First-principles data

| formula | symmetry | system | functional | remark | result | experimental value |
|---|---|---|---|---|---|---|
| Sc2Zn2O5 (scandium zinc oxide) | P-3m1 | - | G0W0+BSE | - | refractive index at 589 nm with excitons 2.210 | - |
| Y4CNS2 | P2/m | +1.6% equibiaxial strain in (001) | HSE06 | - | volume 18.5 Å³/atom | - |
| FeMnO3 (iron manganese oxide) | P2_1/m | - | PBEsol | - | volume 10.1 Å³/atom | - |
| BaRu2BiP | I4mm | - | HSE06 | - | elastic constant C33 61.03 GPa; elastic constant C44 31.28 GPa; Poisson's ratio (Hill average) 0.298; longitudinal speed of sound in a polycrystal 3.655 km/s; transverse speed of sound in a polycrystal 1.961 km/s; elastic Debye temperature 229.6 K | - |
| HfZr3SnO10 | R3m | - | SevenNet-0 (machine-learned potential) | - | shear modulus (Hill average) 89.83 GPa; Young's modulus (Hill average) 237.6 GPa; elastic constant C11 343.2 GPa; elastic constant C12 146.1 GPa; elastic constant C13 188.4 GPa; elastic constant C33 280.1 GPa | - |
| TiCoSi (titanium cobalt silicide) | P-62m | - | r2SCAN | - | volume 12.7 Å³/atom | - |
| La2FeAlO6 (lanthanum iron aluminum oxide) | C2/m | +1% equibiaxial strain in (001) | PBEsol | - | net moment 0.50 μB/atom | - |
| MgCu4P2 (magnesium copper phosphide) | P4_2/mnm | - | r2SCAN | - | lattice constant a 7.135 Å; lattice constant c 3.723 Å; density 5.966 g/cm³; mean distance to the nearest neighbour 2.343 Å | - |
| CSe | Pnma | at 0.5 GPa | GW (G0W0 from HSE06) | doubtful: the result may owe much to the strain of another method's geometry | reflectance at 589 nm 10.55 %; refractive index at 589 nm 1.962; refractive index at 193 nm 2.855; extinction coefficient at 193 nm 0.939 | - |
| Pt3Se2 (platinum selenide) | R32 | - | rev-vdW-DF2 | - | volume 19.2 Å³/atom | - |
| Sc-Co-Ga compound Sc2CoGa | P4/mmm | - | PBEsol | - | elastic constant C12 68.50 GPa; elastic constant C13 82.76 GPa; elastic constant C33 121.4 GPa; elastic constant C44 65.48 GPa; largest spin moment on one atom 0.733 μB; Poisson's ratio (Hill average) 0.289 | - |
| CO2 | P4_2/mnm | - | LDA | - | volume 11.7 Å³/atom | CO2 (Pa-3): volume = 14.82 Å³/atom (150 K, diffraction) |
| TiWPt2Si2 | P21/m | - | PBEsol | - | density of states within about 0.4 eV of the Fermi level 0.615 states/eV per atom | - |
| USn | R-3m | - | WC | - | density of states within about 0.2 eV of the Fermi level 2.199 states/eV per atom; mean Fermi velocity 2.387 10⁵ m/s; spin polarisation near the Fermi level 55.18 %; largest spin moment on one atom 1.703 μB | - |
| ScAl6GaN8 (scandium aluminum gallium nitride) | P3m1 | +1.2% uniaxial deformation along [0001] | r2SCAN | - | mean transverse strain -0.253 % | - |
| ScMnGe (scandium manganese germanide) | Pnma | - | PBEsol | - | volume 15.9 Å³/atom | - |
| Mn-Co compound MnCo7 | Fm-3m | - | MEAM (force field) | - | longitudinal speed of sound in a polycrystal 5.862 km/s; transverse speed of sound in a polycrystal 3.032 km/s; elastic Debye temperature 452.8 K | - |
| C12H12N2Se2 | P-1 | at 3 GPa | HSE06+D3 | - | lattice constant a 6.420 Å; lattice constant b 6.965 Å; lattice constant c 7.142 Å; density 2.195 g/cm³; mean distance to the nearest neighbour 1.197 Å; mean distance from the Se site to its first shell of neighbours 1.896 Å | - |
| N | P6_3/mmc | at 1 GPa | CHGNet 0.3.0+D3(BJ) (machine-learned potential) | doubtful: it relaxed to a cell whose proportions differ from the given one's by over 8% | volume 17.1 Å³/atom | - |
| Pt5AgSi (platinum silver silicide) | P4/mmm | - | LDA+SOC | - | volume 15.1 Å³/atom | - |
| Sc4IrCo3 | P4/mmm | - | PBEsol | - | energy of formation -0.53 eV/atom | - |
| Co-Pd-Pt-Ni compound Co4Pd5PtNi2 | P1 | P1-type order, 40% pairs of dissimilar atoms | HSE06 | - | calculated band gap 0.00 eV | - |
| Sc2Y6CN | P4/mmm | - | r2SCAN | - | density 4.389 g/cm³; mean distance to the nearest neighbour 2.672 Å; lattice constant a 4.981 Å; lattice constant c 9.905 Å; mean distance from the Sc site to its 12 nearest neighbours 3.515 Å | - |
| Nb2PdS4 (niobium palladium sulfide) | C2/m | - | PBEsol | - | mean distance from the S site to its first shell of neighbours 2.499 Å | - |
| Hf3PtSe8 (hafnium platinum selenide) | P1 | ordered P1 structure | rev-vdW-DF2 | doubtful: the gap is so narrow that the bands may be inverted | mean electron mass 0.62 m_e | - |
| Ag-Au-Al-In compound Ag10Au2AlIn3 | Pmmm | - | r2SCAN | - | density 10.66 g/cm³; mean distance to the nearest neighbour 2.893 Å; lattice constant a 5.832 Å; lattice constant b 5.851 Å; lattice constant c 8.421 Å; mean distance from the Al site to its 12 nearest neighbours 2.905 Å | - |
| Zr-Au-Al-Ga compound Zr4Au4AlGa3 | P-43m | under uniaxial strain of +3% in the [001] direction, other dimensions fixed | WC | - | calculated band gap 0.44 eV | - |
| Ti-Mn-Al compound TiMn4Al | F-43m | - | SG4 | - | density of states within about 0.2 eV of the Fermi level 1.299 states/eV per atom | - |
| Mo-W-Co-Ni compound MoWCo4Ni2 | Cmmm | +2.4% equibiaxial strain in (010) | r2SCAN+rVV10 | - | density of states within about 0.2 eV of the Fermi level 1.101 states/eV per atom; energy relative to the unstrained cell 13.48 meV/atom; mean in-plane stress, positive in tension 7.289 GPa | - |
| Pt-Cu compound Pt5Cu | Amm2 | - | MEAM (force field) | - | lowest optical phonon at the zone centre (negative if imaginary) 63.86 cm⁻¹ | - |
| Fe2Mn2Sc4Si3Ge | Pm | - | r2SCAN | - | shortest distance from Ge to its first shell of neighbours 2.524 Å; longest distance from Ge to its first shell of neighbours 2.797 Å | - |
| HfSn4Se10 (hafnium tin selenide) | P-3m1 | (0001) biaxial strain, ε∥ = +1%, ε⊥ = 0 | HSE06@PBE | - | calculated band gap 1.22 eV | - |